Calculated properties

- BiSbS3, sheet, +2.4% biaxial strain in its plane: PBEsol IP 6.31 eV
- AgAuS [#63], +1.5% biaxial strain in the (001) plane, other dimensions held: PBEsol average nearest-neighbor distance ⟨dNN⟩ 2.396 Å, minimum first-shell distance around Ag 2.408 Å, distance from silver to the furthest atom in its first coordination sphere 2.408 Å
- WCoGe [#189], spins alternating (0001) planes: PBE magnetic moment per atom 0.00 μB per atom
- Li3Au [Fm-3m]: PBEsol B0 38 GPa
- GaAlSb2 [#115]: PBE+D3(BJ) computed band gap 0.35 eV
- Hf2N2Te [#164]: SevenNet-0 (machine-learned potential) lowest ω_opt(Γ) (< 0 if imaginary) 78.20 cm^-1
- copper(II) oxide [#216]: r2SCAN (remark: without LO-TO splitting) maximum zone-center phonon frequency (no LO-TO splitting) 319 cm^-1; vs observed: CuO (monoclinic (tenorite), C2/c): highest zone-centre phonon = 625 cm⁻¹ (powder, 300 K, Raman spectroscopy)
- Pt4GeV [#187]: LDA magnetic moment per atom 0.18 μB per atom
- FePt2Ni9 [#65]: PBEsol magnetic moment per atom 0.82 μB per atom
- Li2TaOsSe6 [#146]: PBEsol computed band gap 0.00 eV
- NbMo5 [#65], +1% biaxial strain in the (001) plane: RPBE near-Fermi-level density of states (DOS, window half-width ≈ 0.2 eV) 0.543 states/eV per atom
- PtSi5C5Sn [#156], +0.8% uniaxial strain along [1-100]: PBEsol near-Fermi-level density of states (DOS, window half-width ≈ 0.4 eV) 0.124 states/eV per atom, energy relative to the unstrained structure 0.678 meV per atom, uniaxial normal stress (compression negative) 2.282 GPa
- PbSnAs2 [R3m]: HSE06@PBE (remark: doubtful: the step to a band edge, which was taken from another method's bands, may not hold here) computed direct band gap 0.793 eV
- SiSn [Cm]: r2SCAN mean atomic volume 26.8 Å³ per atom
- HfTiO4 [P21/m]: rev-vdW-DF2 computed direct band gap 2.866 eV
- HfW2Ge3Si3 [#107], on the lattice of VW2Ge3Si3: r2SCAN average nearest-neighbor distance ⟨dNN⟩ 2.587 Å, average Hf-site bond length (10 nearest neighbors) 2.730 Å
- TaNO [#12]: PBEsol computed band gap 2.19 eV; vs observed: band gap = 2.03 eV (powder, optical)
- BaSrZr2O6 [#123], +0.8% uniaxial strain along [100]: MACE-MPA-0 (machine-learned potential) energy relative to the unstrained structure 0.776 meV per atom, uniaxial normal stress (compression negative) 2.036 GPa
- GaBNP [P3m1], at 15 GPa: WC computed direct band gap 0.655 eV
- MgSiAs2O8 [#38], +2% uniaxial strain along [010], other dimensions held: r2SCAN average nearest-neighbor distance ⟨dNN⟩ 1.718 Å, minimum first-shell distance around Si 1.788 Å, distance from silicon to the furthest atom in its first coordination sphere 1.866 Å
- cubic BZO [#221]: rigid-ion Morse (force field) B0 181 GPa
- TiWN [#129]: PET-OMAD-S (machine-learned potential) elastic stiffness coefficient c44 89.13 GPa, νH 0.302, aggregate compressional wave velocity VP 5.485 km s⁻¹, speed of sound (shear waves, polycrystal) 2.922 km s⁻¹, Debye temperature from elastic constants 426.8 K
- InB3N3As [#25]: PBE+D3(BJ) mean atomic volume 12.8 Å³ per atom
- ZrAl5C6 [C2/m], +3% shear strain between [010] and [001]: PBE near-Fermi-level density of states (DOS, window half-width ≈ 0.4 eV) 0.525 states/eV per atom, energy relative to the unstrained structure 1.745 meV per atom, shear stress τ 1.773 GPa
- GeSiCSn [#115]: PET-OMat-S (machine-learned potential) mean atomic volume 18.6 Å³ per atom
- tantalum(IV) selenide, sheet: PW91 workfunction 5.55 eV
- In3AlN4 [Pm], +2% uniaxial strain along [100], other dimensions held: r2SCAN electron effective mass 0.09 m0
- lanthanum scandium oxide [#156]: PBE mh* (harmonic average over directions) 2.019 m0
- copper(II) chromite [#227]: WC (remark: doubtful) near-Fermi-level density of states (DOS, window half-width ≈ 0.4 eV) 0.500 states/eV per atom, spin polarization near the Fermi level 98.92 %
- BaCaTi2O6 [#123], +1% uniaxial strain along [110], other dimensions held: r2SCAN electron effective mass 0.63 m0
- Ti3Mo3C2N4 [P-3m1]: PET-MAD-S 1.6 (machine-learned potential) lowest ω_opt(Γ) (< 0 if imaginary) 90.32 cm^-1
- boron nitride [#42], -3% uniaxial strain along [010], other dimensions held: rev-vdW-DF2 mh* (harmonic average over directions) 0.918 m0, energy relative to the unstrained structure 1.153 meV per atom, uniaxial normal stress (compression negative) -1.247 GPa